DFT results

Crystal, Symmetry, Functional, Remark, Static k value, experiment
TiNaRbO3, "C2/c, #15", r2SCAN meta-GGA, -, 9.9, -
BeZnTe2, "Cm, #8", r2SCAN and r2SCAN+rVV10, -, 9.1, -
InLaO3, "P6_3cm, #185", r2SCAN meta-GGA, -, 14.3, "InLaO3 (orthorhombic perovskite, Pnma): static permittivity 23.7 (single crystal)"
InAsS3, "Pnma, #62", r2SCAN and r2SCAN+rVV10, -, 18.8, -
Gd3ZnAlS7, P63, r2SCAN and HSE06, -, 14.5, -
Mo2WSe2S4, "P3m1, #156", r2SCAN and r2SCAN+rVV10, -, 11.4, -
Ta2Bi2SrO9, "Cmc2_1, #36", r2SCAN and r2SCAN+rVV10, -, 34.4, static permittivity 200
Bi4Pd4Hf3, "I-42m, #121", r2SCAN meta-GGA, -, 24.9, -
MoLa2O6, "P2_1/c, #14", r2SCAN meta-GGA, -, 26.8, -
scheelite NbYO4, -, r2SCAN meta-GGA, -, 18.6, -
Na2SbF5, "P2_12_12_1, #19", r2SCAN meta-GGA, -, 6.3, -
BaTi2P4O14, "C2/c, #15", r2SCAN+U and HSE06, -, 9.9, -
AgO2F, "Cmcm, #63", r2SCAN+rVV10 and HSE06, -, 7.2, -
YSeO3F, "P2_1/m, #11", r2SCAN meta-GGA, -, 7.7, -
Ga3InO6, "Cm, #8", r2SCAN meta-GGA, -, 13.9, -
ilmenite-type TaLiO3, -, r2SCAN meta-GGA, -, 19.3, "TaLiO3 (R3c): static permittivity 44 (single crystal, SAW substrate)"
beta-GeS2, -, r2SCAN and r2SCAN+rVV10, -, 6.5, -
RhSr2F7, "P2_1/c, #14", r2SCAN meta-GGA, -, 8.7, -
MnRb4Br6, "R-3c, #167", r2SCAN+U+rVV10 and HSE06, -, 5.8, -
Ag3Co(CN)6, P-31m, r2SCAN meta-GGA, -, 4.2, -
InMnAgTe3, "Cm, #8", r2SCAN+rVV10 and PBEsol+U, -, 12.2, -
cubic CdF2, -, r2SCAN meta-GGA, -, 7.9, "static permittivity 8.33 (300 K, 100 kHz to 10 MHz)"
KScS2, R-3m, r2SCAN meta-GGA, -, 13.0, -
ZnAgBaF6, "C2, #5", r2SCAN and HSE06, -, 9.2, -
MnRb3H5, "I4/mcm, #140", r2SCAN and HSE06, -, 8.0, -
Ca2Ta2O7, Cmc21, r2SCAN meta-GGA, -, 66.9, "Ca2Ta2O7 (monoclinic weberite polytype): static permittivity 22.6 (ceramic, microwave frequency, corrected for porosity)"
SnB4O7, "Pmn2_1, #31", r2SCAN meta-GGA, -, 18.9, -
HgC10N2H8Br2, "Cmmm, #65", r2SCAN and r2SCAN+rVV10, has imaginary modes, 6.5, -
Nb2Sr6O11, "P1, #1", r2SCAN meta-GGA, -, 16.1, -
TiAl2O5, "Cmc2_1, #36", r2SCAN meta-GGA, -, 14.5, -
NiBaO2, "Cmcm, #63", r2SCAN+U, -, 32.6, -
Cr8Fe3MgO16, "P-4m2, #115", r2SCAN+U and HSE06, -, 12.8, -